First-principles data

crystal	symmetry	case	theory	remark	result	experiment
TlAlF4	P4/mmm	-	PBEsol	without LO-TO splitting	highest optical phonon frequency at Γ 620 cm^-1	-
cubic AlW2Nb	Fm-3m	-	PBE	-	B_0 212 GPa	-
cubic GaAgCs2F6	Fm-3m	-	MACE-MPA-0 (machine-learned potential)	-	volume per atom 18.2 Å³ per atom	-
orthorhombic GeSi5	Pmma	-1.6% uniaxial strain along [010]	GFN1-xTB (tight binding)	-	volume per atom 22.2 Å³ per atom	-
trigonal cadmium silicon phosphide	P3m1	-	r2SCAN+rVV10	-	volume per atom 21.5 Å³ per atom	-
orthorhombic SnTiPb2O6	Pmm2	-	PBE	-	formation energy -1.85 eV per atom	-
low-temperature argyrodite SnAg8Se6	-	+3.6% shear strain between [010] and [001]	PET-OMAD-S (machine-learned potential)	-	strain energy per atom 0.977 meV/atom; shear component of the stress tensor 0.399 GPa	-
tetragonal perovskite barium titanate	-	-1.2% biaxial strain in the (001) plane	rigid-ion Morse (force field)	doubtful	strain energy per atom 2.505 meV/atom; average of the two in-plane principal stresses (tension taken as positive) -2.639 GPa	-
tetragonal hafnium germanate	P-42_1m	-	PBE0	-	calculated direct gap E_g,dir 4.799 eV	-
fluorite-type cobalt disilicide	-	-	PBE	-	volume per atom 12.9 Å³ per atom	volume 12.87 Å³/atom (diffraction)
Al2NP	R3m	-	PBEsol	-	Hill-averaged shear modulus G_H 53.36 GPa; aggregate Young's modulus Y (VRH) 138.4 GPa; elastic stiffness c11 181.2 GPa; elastic stiffness c12 66.25 GPa; elastic stiffness c13 68.83 GPa; elastic stiffness c33 270.0 GPa	-
PtCu	Pmmn	-	PBE	-	DOS near E_F (about ±0.2 eV) 0.790 states/eV per atom; average electron speed at the Fermi level 3.583 10⁵ m/s	-